Simulation summary

formula  space group  system  functional  remark  result  experimental value
monoclinic In1 P1 S1  C2/m, #12  -  TASK  -  electron effective mass m* 0.30 mₑ  -
InVO4  Cmcm  -  PET-MAD-S 1.6 (machine-learned potential)  -  V/N 14 Å^3/atom  volume = 13.53 Å³/atom (diffraction)
tetragonal B3 C1 Ni8  P422, #89  (110)-plane biaxial strain: +1.2%  MS-B86bl  -  calculated band-gap energy 0.0 eV  -
Fe4Co3MnB4  Amm2  -  GGA-PBEsol  -  formation energy -0.4 eV per atom  -
rhombohedral Al1 Co3 Ni1 Ta1  R3m, #160  -  SOGGA  -  net spin moment 0.3 μB/atom  -
monoclinic Ni2 Si2 Zn1  C2/m, #12  -  HSE  -  bulk modulus B 137 GPa  -
CsRb2MnO4  I-42m  -  SCAN  doubtful: it includes the strain energy of another functional's geometry  formation energy -1.9 eV per atom  -
hexagonal ordered Hf0.5Zr0.5Sb0.5As0.5  P6_3mc, #186  -  HSE  doubtful: it includes the strain energy of another functional's geometry  total-energy difference E − E(ordered P-6m2) -0.875 meV per atom  -
D019 Fe3Ge  P63/mmc  -3.6% biaxial strain in the (0001) plane, other dimensions held  GGA-PBEsol  doubtful  ΔE vs. the undeformed cell 49.16 meV per atom  -
rhombohedral As4 Ga3 In4 Sb3  R3m, #160  -  GGA-PBEsol  -  formation energy -0.2 eV per atom  -
orthorhombic ordered Hg0.75Zn0.25S  Amm2, #38  ordered variant in Ima2  HSEsol  doubtful: it includes the strain energy of another functional's geometry  total-energy difference E − E(ordered P-43m) 10.87 meV per atom  -
tetragonal Al8 Ni3 Rh3 Ru2  P4/mmm, #123  (001)-plane biaxial strain: -0.5%  HSE  -  V/N 13 Å^3/atom  -
Pd6Cu2Zn  Fmmm  -  r2SCAN+rVV10  -  formation energy -0.2 eV per atom  -
monoclinic Co2 Mn13  C2/m, #12  -  r²SCAN  doubtful  V/N 14 Å^3/atom  -
NiAg4Al5  P3m1  -2% biaxial strain in the (0001) plane  PBEsol+DMFT  -  largest persistent d-electron local moment in the paramagnet 0.053 Bohr magnetons; largest unscreened (instantaneous) d-shell local moment 0.937 Bohr magnetons; mass enhancement m*/m 1.047  -
Ba2ZrTiN4  P4mm  -  GGA-PBEsol  -  stiffness matrix element C33 128.8 GPa; stiffness matrix element C44 36.05 GPa; Poisson's ratio from the Hill-averaged bulk and shear moduli 0.319; longitudinal sound velocity v_l (polycrystalline) 5.416 km/s; isotropic aggregate V_S 2.794 km/s; Debye characteristic temperature from elastic data 364.1 K  -